First-principles data

Within r²SCAN, VCrFe4Pt18 (I4/mmm) (remark: not the ground state) is found to have an average DOS within approximately ±0.4 eV of the Fermi level of 0.807 states/eV per atom, an electron spin polarization in an energy window around EF of -1.45 % and a largest single-site spin moment (m_max) of 3.616 μ_B.
Cu2SiTe3 (Cm) was studied in MGGAC, where its average DOS within approximately ±0.4 eV of the Fermi level equals 0.261 states/eV per atom.
Within GFN1-xTB (tight binding), Nb4TeS7 (P3m1) (remark: doubtful: it relaxed to a cell whose proportions differ from the given one's by over 8%) is found to have an average DOS within approximately ±0.4 eV of the Fermi level of 1.047 states/eV per atom.
TaAlSi (P21/m) (-0.75% biaxial strain in the (010) plane) was studied in BEEF-vdW, where its average DOS within approximately ±0.4 eV of the Fermi level equals 0.365 states/eV per atom.
Within v2-sregTM, Ta7NbC4 (Pm) is found to have an average DOS within approximately ±0.4 eV of the Fermi level of 0.260 states/eV per atom.
TeSe2 (Pa-3) was studied in HSE06+D3(BJ), where its average DOS within approximately ±0.4 eV of the Fermi level equals 0.138 states/eV per atom and its total energy with respect to the P41212 structure equals 61.07 meV/atom.
Within LDA, Sn2Mo2Se3Te5 (Cm) (at 8 GPa) is found to have an average DOS within approximately ±0.4 eV of the Fermi level of 0.487 states/eV per atom.
Within HSE06, Ni9ZnP2 (P4/mmm) is found to have an average DOS within approximately ±0.4 eV of the Fermi level of 0.480 states/eV per atom.
Within HSE06, Mn7CuO8 (P4/mmm) (on the lattice of Mg7CuO8) is found to have an average DOS within approximately ±0.4 eV of the Fermi level of 0.128 states/eV per atom, an electron spin polarization in an energy window around EF of 75.33 % and a largest single-site spin moment (m_max) of 4.311 μ_B.
Ni8Zr5Ti3 (I4/mmm) (+0.75% shear strain between [100] and [001]) was studied in r²SCAN, where its average DOS within approximately ±0.4 eV of the Fermi level equals 1.062 states/eV per atom, its total energy per atom referenced to zero strain equals 0.073 meV/atom and its shear stress equals 0.213 GPa.
Within r2SCAN+rVV10, Sn5S6Te4 (P3m1) is found to have an average DOS within approximately ±0.4 eV of the Fermi level of 0.248 states/eV per atom.
WCrNi6 (Pmm2) (+2% uniaxial strain along [010], other dimensions held) was studied in vdW-DF2, where its average DOS within approximately ±0.4 eV of the Fermi level equals 0.970 states/eV per atom and its largest single-site spin moment (m_max) equals 1.481 μ_B.
Within vdW-DF3-opt2, Pb3SnHg2Te6 (Cmmm) is found to have an average DOS within approximately ±0.4 eV of the Fermi level of 0.359 states/eV per atom.
Within rev-vdW-DF2, Al4BiAs2 (P1) is found to have an average DOS within approximately ±0.4 eV of the Fermi level of 0.237 states/eV per atom.
MnCo2Ni9 (P4/mmm) was studied in r²SCAN, where its average DOS within approximately ±0.4 eV of the Fermi level equals 0.912 states/eV per atom, its electron spin polarization in an energy window around EF equals -68.23 % and its largest single-site spin moment (m_max) equals 3.661 μ_B.
Ga3PAs2 (C2/m) (C2/m order with 50% unlike pairs) was studied in optB88-vdW, where its average DOS within approximately ±0.4 eV of the Fermi level equals 0.461 states/eV per atom.
Lu6TaO12 (R-3) was studied in r²SCAN, where its average DOS within approximately ±0.4 eV of the Fermi level equals 0.469 states/eV per atom.
Within rev-vdW-DF2, NbSeS (P-3m1) (P-3m1 order with 12% unlike pairs) is found to have an average DOS within approximately ±0.4 eV of the Fermi level of 0.526 states/eV per atom and an energy difference ΔE with respect to the P-3m1 arrangement having 25% dissimilar-atom pairs of -2.211 meV/atom.
Ta7Cu6 (R-3m) (+1% biaxial strain in the (0001) plane) was studied in r²SCAN, where its average DOS within approximately ±0.4 eV of the Fermi level equals 0.726 states/eV per atom, its total energy per atom referenced to zero strain equals 3.111 meV/atom and its half-trace of the in-plane stress tensor (compression negative) equals 3.544 GPa.
Ni8B3C (P422) was studied in r²SCAN, where its average DOS within approximately ±0.4 eV of the Fermi level equals 0.596 states/eV per atom.
C8H6N2O2Te4 (P-1) (at 4 GPa) was studied in rVV10 (remark: doubtful: the cell isn't fully relaxed), where its average DOS within approximately ±0.4 eV of the Fermi level equals 0.070 states/eV per atom.
Y2NiPdAs2 (Pmc21) (+0.8% uniaxial strain along [010]) was studied in TASK, where its average DOS within approximately ±0.4 eV of the Fermi level equals 0.288 states/eV per atom.
TaTiNb16 (C2/m) was studied in r²SCAN, where its average DOS within approximately ±0.4 eV of the Fermi level equals 1.397 states/eV per atom.
NpGa3 (P4/mmm) was studied in optB86b-vdW (remark: not the ground state), where its average DOS within approximately ±0.4 eV of the Fermi level equals 1.657 states/eV per atom and its largest single-site spin moment (m_max) equals 3.467 μ_B. As measured, NpGa3 (Pm-3m) has an ordered moment of 1.56 μB (polycrystal, for Np, 237Np Mössbauer hyperfine field).
LiNi5 (R32) (spins alternating (10-10) planes) was studied in PBEsol, where its average DOS within approximately ±0.4 eV of the Fermi level equals 1.942 states/eV per atom, its largest single-site spin moment (m_max) equals 0.139 μ_B and its ΔE relative to the ferromagnetic (FM) start equals 34.30 meV per Ni atom.
Within LDA, In2AlN2As (P3m1) is found to have an average DOS within approximately ±0.4 eV of the Fermi level of 0.262 states/eV per atom.
Within PBEsol, Zr5BSn3 (P63/mcm) (-0.5% uniaxial strain along [1-100]) is found to have an average DOS within approximately ±0.4 eV of the Fermi level of 0.586 states/eV per atom, a total energy per atom referenced to zero strain of 0.367 meV/atom and a uniaxial normal stress (compression negative) of -1.079 GPa.
Within PBEsol, Nb3VO8 (Pmmm) is found to have an average DOS within approximately ±0.4 eV of the Fermi level of 0.502 states/eV per atom, an electron spin polarization in an energy window around EF of 38.71 % and a largest single-site spin moment (m_max) of 1.630 μ_B.
Sc2Ti2Ni7Pd5 (I-42m) (+3% biaxial strain in the (001) plane) was studied in r²SCAN, where its average DOS within approximately ±0.4 eV of the Fermi level equals 0.727 states/eV per atom, its total energy per atom referenced to zero strain equals 15.06 meV/atom and its half-trace of the in-plane stress tensor (compression negative) equals 5.887 GPa.
LaCo4B (P6/mmm) (no spin) was studied in PBEsol, where its average DOS within approximately ±0.4 eV of the Fermi level equals 1.538 states/eV per atom and its relative energy (reference: run with ferromagnetic initial moments) equals 54.26 meV per Co atom.
Within HSE06, Ni8Sb2P (C2/m) (on the lattice of Ni8As2P) is found to have an average DOS within approximately ±0.4 eV of the Fermi level of 0.310 states/eV per atom.
TiRu4Al3 (P4/mmm) was studied in PBEsol (remark: doubtful: it relaxed to a cell whose proportions differ from the given one's by over 8%), where its average DOS within approximately ±0.4 eV of the Fermi level equals 0.720 states/eV per atom and its relative energy E_rel (reference: I4/mmm ordering) equals 3.967 meV/atom.